DFT results

Calculations on zinc-blende GaP with PBEsol, Reuss's bound at 300 K, on the crystal relaxed again in that yield a bulk modulus of 83 GPa. In experiments on it, the bulk modulus is 88 GPa (293 K).
Calculations on skutterudite RhSb3 with OFR2 yield a bulk modulus of 102 GPa. When it is measured, the bulk modulus is 95 GPa (skutterudite, powder, 298 K, Birch fit below 10 GPa, B0' fixed at 6, high-pressure XRD).
With BLYP, we obtain for rock-salt CaSe a bulk modulus of 44 GPa. Experiment gives CaSe (Fm-3m) a bulk modulus of 52 GPa (298 K, isothermal).
Calculations on hcp Cd with optB86b-vdW yield a bulk modulus of 51 GPa. As measured, it has a bulk modulus of 48.8 GPa (hexagonal, single crystal, 300 K, Reuss value from single-crystal elastic constants).
Calculations on MnB4 [P2_1/c] with MS2 yield a bulk modulus of 281 GPa. Measurements on MnB4 (P21/c) find a bulk modulus of 254 GPa (monoclinic, Peierls-distorted, synchrotron powder X-ray diffraction in diamond anvil cell).
Calculations on beta-AgI with vdW-DF-cx yield a bulk modulus of 32 GPa. In experiments on AgI (P63mc), the bulk modulus is 24 GPa (295 K).
Calculations on RhAs3 [Im-3] with vdW-DF2 yield a bulk modulus of 83 GPa. Experimentally, it has a bulk modulus of 130 GPa (skutterudite).
Calculations on layered perovskite Sr2RuO4 [I4/mmm] with RPBE yield a bulk modulus of 118 GPa.
With HSE06+D3, on the crystal relaxed again in that, we obtain for rhombohedral Bi [R-3m] (remark: relaxed again to a volume 8% smaller than its ground state's) a bulk modulus of 46 GPa. When it is measured, the bulk modulus is 32.5 GPa (trigonal, single crystal, 300 K, Reuss value from single-crystal elastic constants).
Calculations on hexagonal close-packed Tb with revPBE+D3 yield a bulk modulus of 40 GPa. In experiments on it, the bulk modulus is 39.9 GPa (α, hcp, isothermal).
Calculations on hcp Gd [P63/mmc] with r2SCAN+rVV10 yield a bulk modulus of 39 GPa. Experiment gives it a bulk modulus of 37.9 GPa (hexagonal).
With revPBE, we obtain for cubic ThO2 a bulk modulus of 180 GPa. Measurements on ThO2 (Fm-3m) find a bulk modulus of 196 GPa (fluorite, 298 K).
With DFT-PBE, we obtain for orthorhombic SnSe [Pnma] a bulk modulus of 23 GPa. Measurements on it find a bulk modulus of 31.1 GPa (alpha-SnSe, GeS type, orthorhombic Pnma, synchrotron powder XRD in DAC).
With PBEsol, Reuss's bound at 300 K, on the crystal relaxed again in that, we obtain for CeRhIn5 [P4/mmm] a bulk modulus of 76 GPa. Measurements on it find a bulk modulus of 78.4 GPa (tetragonal HoCoGa5 type, powder, 295 K, high-pressure x-ray diffraction).
Calculations on cubic Laves phase CaAl2 with revPBE yield a bulk modulus of 54 GPa. In the lab, it shows a bulk modulus of 47 GPa.
With DFT (r2SCAN), we obtain for cubic CsPbCl3 a bulk modulus of 25 GPa. Experimentally, CsPbCl3 (Pm-3m) has a bulk modulus of 20.5 GPa (cubic perovskite, single crystal, 323 K, adiabatic, Hill average from single-crystal elastic constants, ultrasonic pulse).
Calculations on PbFeO(BO3) [Pnma] with MS2, Reuss's bound, as under hydrostatic pressure yield a bulk modulus of 73 GPa.
With HSEsol, we obtain for rutile-type CoF2 a bulk modulus of 121 GPa. When CoF2 (P42/mnm) is measured, the bulk modulus is 104 GPa (at room temperature, by x-ray diffraction under pressure).
Calculations on A15 Nb3Sn with optB88-vdW yield a bulk modulus of 166 GPa. As measured, it has a bulk modulus of 165 GPa (A15, 35 K, adiabatic).
Calculations on Cs2W3O9(TeO3) [P6_3] with BLYP, Reuss's bound, as under hydrostatic pressure yield a bulk modulus of 32 GPa.
With rev-vdW-DF2, we obtain for γ-CuBr a bulk modulus of 48 GPa. Experimentally, CuBr (F-43m) has a bulk modulus of 36.6 GPa (powder, high-pressure neutron diffraction).
Calculations on wurtzite-derived BeSiN2 with r2SCAN+D4 yield a bulk modulus of 240 GPa.
Calculations on hexagonal WC [P-6m2] with r2SCAN+rVV10 yield a bulk modulus of 411 GPa. In experiments on it, the bulk modulus is 439 GPa (hexagonal).
With PBE+U, we obtain for MnV2O4 [Fd-3m] a bulk modulus of 158 GPa.